DFT results

Compound; Symmetry; System; expt.; Theory; Remark; Result
monoclinic Zr₂TiVSi₈; No. 3; -; -; PBEsol; -; E_form -0.6 eV per atom
Cd3In; Immm; -1.6% uniaxial strain along [100]; -; PBEsol; -; "longest In–neighbour distance in the first coordination sphere 3.235 Å; mean transverse strain ε_trans 0.534 %"
monoclinic ordered ZrSi₀.₇₅Ge₀.₂₅; No. 10; constrained to the Ti₄Si₃Ge lattice; -; PBEsol; -; density of states within about 0.2 eV of the Fermi energy 0.352 states/eV per atom
orthorhombic NdGeSi; No. 74; -3% equibiaxial strain in (001); -; r2SCAN; -; maximum atom-resolved spin moment 2.898 μB
Sn3As4; P-43m; -; -; PET-OMat-S (machine-learned potential); -; bulk modulus K 37 GPa
orthorhombic TaRuRhCo; No. 47; at p = 5 GPa; -; WC; -; "density of states within about 0.2 eV of the Fermi energy 0.923 states/eV per atom; average Fermi velocity 3.789 10⁵ m/s"
rhombohedral LaAl₂BO₆; No. 155; -; -; HSE06@PBE; -; calculated lowest direct bandgap 4.835 eV
CuAl2-type chromium diantimonide; -; AFM stacking of FM (001) layers; CrSb2 (I4/mcm): saturation moment per atom 0.4 μB (saturation moment); PBEsol; -; magnetic moment per atom 0.0 μB per atom
Co2Cu3Al2; R3m; -0.5% biaxial strain in the (0001) plane; -; PET-OMat-S (machine-learned potential); -; volume per atom 12 A^3/atom
rhombohedral ZrTaC₂; No. 166; uniaxial strain ε = -2% along [0001]; -; PBEsol; -; "density of states within about 0.2 eV of the Fermi energy 0.276 states/eV per atom; average Fermi velocity 7.165 10⁵ m/s; energy difference ΔE with respect to the unstrained lattice 6.668 meV/atom; uniaxial stress (tension positive) -9.061 GPa"
2H-aluminum nitride; -; -; band gap 6.3 eV (2H wurtzite, direct); HSE06+D3(BJ)-ATM; -; calculated lowest direct bandgap 5.396 eV
trigonal palladium thiophosphate; No. 164; -; -; PBE+D3(BJ); -; low-frequency dielectric constant 8
FeNi3B2; Fmm2; +3% uniaxial strain along [010]; -; AM05; not the ground state; calculated band gap Eg 0.0 eV
trigonal ordered Cd₀.₅Hg₀.₅S; No. 156; uniaxial strain ε = +2% along [11-20]; -; HSE03; -; calculated band gap Eg 0.9 eV
tetragonal Ca₂ScTaO₆; No. 123; -; -; PBE; doubtful; harmonic mean of the directional hole effective masses 1.425 mₑ
hexagonal Hf₂W₂CN₃; No. 187; -; -; LAK; doubtful: it includes the strain energy of another functional's geometry; E_form -0.6 eV per atom
cubic Cs₂RbYF₆; No. 225; -; -; LDA; -; "lowest optical phonon frequency at Γ (imaginary shown as negative) -90.39 cm^-1; mean electronic dielectric constant ε∞ 2.316; zero-frequency electronic refractive index (directional average) 1.522; birefringence (ne − no) 0.000"
rhombohedral Hg₇S₂Se₅; No. 160; -; -; MACE-MPA-0 (machine-learned potential); -; volume per atom 30 A^3/atom
rhombohedral zinc silicon nitride; No. 160; -; -; PBEsol; -; "harmonic mean of the directional hole effective masses 0.565 mₑ; G_VRH 92.83 GPa; Hill Young's modulus EH 238.7 GPa; elastic constant C11 335.8 GPa; elastic constant C12 122.3 GPa"
monoclinic ordered Hf₀.₂₅Ti₀.₇₅O₂; No. 12; -; -; HSE06; -; calculated band gap Eg 3.4 eV
orthorhombic ordered Sc₀.₇₅Ga₀.₂₅N; No. 69; -; -; r2SCAN; -; volume per atom 11 A^3/atom
rhombohedral zinc germanium nitride; No. 160; +1.6% equibiaxial strain in (0001); -; LDA; -; εzz (z normal to the (0001) plane) -0.842 %
Mn2Ni; P4/nmm; -; -; PBEsol; -; magnetic moment per atom 0.3 μB per atom
monoclinic Mg₂Cd₃HgTe₆; No. 8; +2% equibiaxial strain in (100); -; MACE-MPA-0 (machine-learned potential); -; "energy difference ΔE with respect to the unstrained lattice 2.964 meV/atom; direction-averaged in-plane stress σip (positive for tension) 0.654 GPa"